Computed values

Q: What does PBEsol give for B3NP2 [Imm2, orthorhombic] (+2.4% uniaxial strain along [001])?
A: The computed minimum direct energy gap is 0.929 eV.

Q: What does PBEsol give for antiferrodistortive strontium titanate (+2% uniaxial strain along [100])?
A: The computed minimum direct energy gap is 1.867 eV.
In experiments on unstrained SrTiO3 (perovskite, I4/mcm), the band gap is 3.26 eV (single crystal, 3 K, optical absorption).

Q: What does HSE06 give for YTaO4 (yttrium tantalate) [Cmc21, orthorhombic]?
A: The computed minimum direct energy gap is 5.415 eV.
As measured, YTaO4 (C2/c) has a band gap of 5.0 eV (transmittance).

Task: estimate the rVV10 result for Ge2S3Se [Pm] (+1% biaxial strain in the (100) plane) (remark: doubtful: the gap is so narrow that the bands may be crossed or inverted).
Answer: computed minimum direct energy gap 0.233 eV

Task: estimate the LC-ωPBE result for SrCaSSe [R3m].
Answer: computed minimum direct energy gap 8.809 eV

Q: What does LDA give for CuAu-ordered copper indium sulfide (remark: doubtful: the gap is so narrow that the bands may be crossed or inverted)?
A: The computed minimum direct energy gap is 0.027 eV.
When CuInS2 (tetragonal, I-42d) is measured, the band gap is 1.5 eV (direct).

Task: estimate the mTASK result for Ca2MgPAs [Cmc21, orthorhombic] (+1.6% biaxial strain in the (010) plane).
Answer: computed minimum direct energy gap 2.850 eV

Q: What does DD-r2SCANH+SOC give for K6O2Se [P-31m, trigonal]?
A: The computed minimum direct energy gap is 3.318 eV.

Task: estimate the r2SCAN result for AlSi3C3N [Pm, monoclinic] (on the lattice of GaSi3C3N).
Answer: computed minimum direct energy gap 3.747 eV

Q: What does HSE06 give for Cs2RbTlPd2S4 [Cm, monoclinic] (+2.25% shear strain between [001] and [010])?
A: The computed minimum direct energy gap is 2.339 eV.

Task: estimate the r2SCAN+D3(BJ) result for Hf3S2SeTe3 [R3, rhombohedral] (remark: doubtful: the gap is so narrow that the bands may be crossed or inverted).
Answer: computed minimum direct energy gap 0.875 eV

Q: What does r2SCAN0 give for Zr2SnPtS8 [P3m1] (on the lattice of Ti2SnPtS8)?
A: The computed minimum direct energy gap is 2.872 eV.

Q: What does GW (G0W0@r2SCAN) give for GaAl2Sb3 [I-4m2, tetragonal] (at 1.5 GPa)?
A: The computed minimum direct energy gap is 1.567 eV.

Task: estimate the LDA result for tetragonal YOF [P4/nmm] (+3% shear strain between [110] and [001]).
Answer: computed minimum direct energy gap 5.349 eV
As measured, unstrained YOF (R-3m) has a band gap of 7.2 eV (powder).

Q: What does ωB97X give for MgAu2SnSSe3 [Cm, monoclinic]?
A: The computed minimum direct energy gap is 4.909 eV.

Task: estimate the r2SCAN result for ordered Al0.6Ga0.4P0.2As0.8 [Imm2, orthorhombic] (at 1 GPa).
Answer: computed minimum direct energy gap 1.758 eV

Task: estimate the HISS result for Zn5Tl2S8 [I-4m2, tetragonal] (on the lattice of Zn5In2S8).
Answer: computed minimum direct energy gap 2.181 eV

Task: estimate the HSE06 result for PbS2 (lead(IV) sulfide) [Pnnm, orthorhombic].
Answer: computed minimum direct energy gap 1.656 eV

Q: What does DD-RSH-CAM+SOC give for BeZnHgTe3 [Cc, monoclinic]?
A: The computed minimum direct energy gap is 1.842 eV.

Q: What does vdW-DF-cx give for AlNbO4 [Pnc2]?
A: The computed minimum direct energy gap is 3.306 eV.

Q: What does HSE06 give for GaNbO4 [P2/c]?
A: The computed minimum direct energy gap is 4.807 eV.

Task: estimate the RS-DDH result for hafnon (hafnium silicate) (-1% biaxial strain in the (100) plane).
Answer: computed minimum direct energy gap 8.582 eV

Task: estimate the vdW-DF3-opt1 result for Sc2Se3 (scandium(III) selenide) [Pnma, orthorhombic] (remark: doubtful: the gap is so narrow that the bands may be crossed or inverted).
Answer: computed minimum direct energy gap 0.127 eV
Experiment gives Sc2Se3 (Fddd) a band gap of 2.13 eV.

Task: estimate the r2SCAN result for Ca3PBr3 [Pm-3m, cubic] (-0.5% uniaxial strain along [001]).
Answer: computed minimum direct energy gap 1.990 eV

Task: estimate the mBJ+SOC result for ZnSnP2 (zinc tin phosphide) [P-4m2, tetragonal] (at 2 GPa).
Answer: computed minimum direct energy gap 1.352 eV
In the lab, ZnSnP2 (I-42d) at ambient pressure shows a band gap of 1.66 eV (298 K, direct).

Task: estimate the N12-SX result for 3R-Lu2CCl2.
Answer: computed minimum direct energy gap 1.624 eV

Task: estimate the mBJ result for ferroelectric orthorhombic hafnium oxide.
Answer: computed minimum direct energy gap 6.256 eV
Measurements on HfO2 (monoclinic, P21/c) find a smallest direct gap of 5.61 eV (powder, 300 K, diffuse reflectance).

Task: estimate the HSE06 result for LiCdPTe4 [I-4, tetragonal] (-1.6% uniaxial strain along [110]).
Answer: computed minimum direct energy gap 1.865 eV, ΔE vs. the undeformed cell 0.441 meV atom⁻¹ and uniaxial normal stress (compression negative) -0.261 GPa

Q: What does r2SCAN give for ZnAs2 [Pna21] (on the lattice of ZnP2)?
A: The computed minimum direct energy gap is 1.834 eV.
In the lab, unstrained ZnAs2 (monoclinic, P21/c) shows a band gap of 1.05 eV (exciton optical spectroscopy).

Q: What does HSE06 give for HfSnO4 [I41/amd]?
A: The computed minimum direct energy gap is 4.355 eV.

Q: What does vdW-DF-cx give for BaB2SiO6 [R-3, rhombohedral]?
A: The computed minimum direct energy gap is 4.884 eV.

Q: What does SOGGA11-X give for TiSnS4 [P-3m1, trigonal] (+2.25% biaxial strain in the (0001) plane)?
A: The computed minimum direct energy gap is 2.992 eV.